Simulation summary

Q: What does DFT-PBE give for ZrTiSe4 (I-4m2) (+4.5% biaxial strain in the (001) plane)?
A: The theoretical band gap is 0.00 eV.

Task: estimate the HSE06@PBE result for Ga3NO3 (R-3m).
Answer: theoretical band gap 3.07 eV

Q: What does HSE06@PBE give for ordered Mg0.5Zn0.5SnO3 (Pm, No. 6) (+1% uniaxial strain parallel to [010])?
A: The theoretical band gap is 2.10 eV.

Q: What does HSE06@PBE give for Sb2STe2 (Cm) (at 1.5 GPa)?
A: The theoretical band gap is 0.30 eV.

Task: estimate the DFT (r2SCAN) result for ordered Ge0.25Si0.75 (R3m, No. 160) (+4.5% (0001) biaxial strain).
Answer: theoretical band gap 0.35 eV

Q: What does DFT (r2SCAN) give for ordered Cd0.75Zn0.25Te (Cm, No. 8) (+1.5% (001) biaxial strain)?
A: The theoretical band gap is 1.14 eV.

As measured, InTe (P63/mmc) has a band gap of 1.8 eV (film, 2 layers, scanning tunnelling spectroscopy).
Task: estimate the GW (G0W0@PBE) result for indium monotelluride (P63/mmc, No. 194) (remark: doubtful: the step to a band edge, which was taken from another method's bands, may not hold here).
Answer: theoretical band gap 0.68 eV

Q: What does optB88-vdW give for Sn4S5TeSe2 (Cm) (remark: doubtful: the gap is so narrow that the bands may be crossed or inverted)?
A: The theoretical band gap is 0.11 eV.

Q: What does HSE03 give for a sheet of WMoSe4 (+2% biaxial strain in its plane)?
A: The theoretical band gap is 1.59 eV.

Q: What does PBEsol+U+D4 give for T′-Nd2CuO4 (I4/mmm)?
A: The theoretical band gap is 0.00 eV.

Q: What does PBE+D3(BJ) give for SrCa3Si8 (C222) (-3.6% uniaxial strain along [010], other dimensions held)?
A: The theoretical band gap is 0.00 eV.

Task: estimate the r2SCAN0 result for thallium cesium scandium fluoride (Tl2CsScF6) (I4/m, No. 87) (8 GPa).
Answer: theoretical band gap 5.83 eV

Task: estimate the hybrid DFT (HSE06) result for HfSSe (P3m1) (+6.75% shear strain between [1-100] and [0001]).
Answer: theoretical band gap 1.19 eV

Q: What does HSE06@PBE give for β-germanium(IV) nitride?
A: The theoretical band gap is 3.60 eV.

Q: What does HSE06@PBE give for SnCN2H5Cl3 (Amm2)?
A: The theoretical band gap is 2.33 eV.

When HfO2 (monoclinic, P21/c) is measured, the band gap is 5.7 eV.
Task: estimate the SCAN result for hafnium dioxide (Pca21, No. 29).
Answer: theoretical band gap 4.91 eV

Task: estimate the GLLB-SC result for HfSi5N8 (Pm).
Answer: theoretical band gap 4.97 eV

Task: estimate the DFT (LDA) result for SnCdSeTe (Pmn21, No. 31).
Answer: theoretical band gap 0.20 eV

Q: What does DFT (LDA) give for GeTeO4 (Cmmm, No. 65)?
A: The theoretical band gap is 0.48 eV.

Experiment gives MnCo2Si (full-Heusler, Fm-3m) at ambient pressure a band gap of 0 eV (metallic, no gap).
Q: What does WC give for Heusler MnCo2Si (Fm-3m, No. 225) (5 GPa)?
A: The theoretical band gap is 0.00 eV.

As measured, Cu2Te (hexagonal) has a band gap of 1.1 eV (300 K, direct, uncertain).
Task: estimate the RPBE result for Cu2Te (Imm2).
Answer: theoretical band gap 0.00 eV

Q: What does rSCAN give for LiSbO2 (P4mm, No. 99) (+1.6% uniaxial strain parallel to [110])?
A: The theoretical band gap is 1.54 eV.

Task: estimate the DFT-PBEsol result for ordered Sn0.5Si0.25Ge0.25S2 (Pmmm, No. 47).
Answer: theoretical band gap 0.00 eV

Q: What does hybrid DFT (HSE06) give for lanthanum zirconate (Fd-3m, No. 227)?
A: The theoretical band gap is 5.53 eV.

Q: What does PBE+D3 give for PI3 (R-3)?
A: The theoretical band gap is 1.97 eV.

Q: What does DFT (LDA) give for ordered AlTe0.5Se0.25S0.25 (P3m1, No. 156) (8 GPa)?
A: The theoretical band gap is 0.29 eV.

Task: estimate the DFT-PBE result for ordered ScIn0.5Ga0.5O3 (Cm, No. 8) (ordering with Cm symmetry, 29% of pairs unlike) (remark: doubtful: the cell's symmetry or starting geometry may have kept it from a lower structure).
Answer: theoretical band gap 3.11 eV

Measurements on unstrained CsPbCl1.5Br1.5 (alloy, Pnma) find a band gap of 2.72 eV.
Task: estimate the DFT-PBE result for ordered CsPbCl1.5Br1.5 (P-4m2, No. 115) (+3% (001) biaxial strain, out-of-plane dimension fixed).
Answer: theoretical band gap 2.03 eV

Q: What does DFT-PBE give for the Cu-Ni-Sn compound Cu2NiSn (Pm, No. 6) (under +4.5% shear between [001] and [010])?
A: The theoretical band gap is 0.00 eV.

Task: estimate the DFT (r2SCAN) result for ordered W0.25Mo0.75S2 (P-6m2, No. 187) (+1.5% [11-20] uniaxial strain, lateral dimensions fixed).
Answer: theoretical band gap 0.87 eV

Task: estimate the SCAN result for Ga2B4N5As (P3m1, No. 156) (1.5 GPa).
Answer: theoretical band gap 0.00 eV

Task: estimate the vdW-DF-C09 result for niobium tungsten sulfide (NbWS4) (Cm, No. 8) (+0.8% uniaxial strain parallel to [001]).
Answer: theoretical band gap 0.00 eV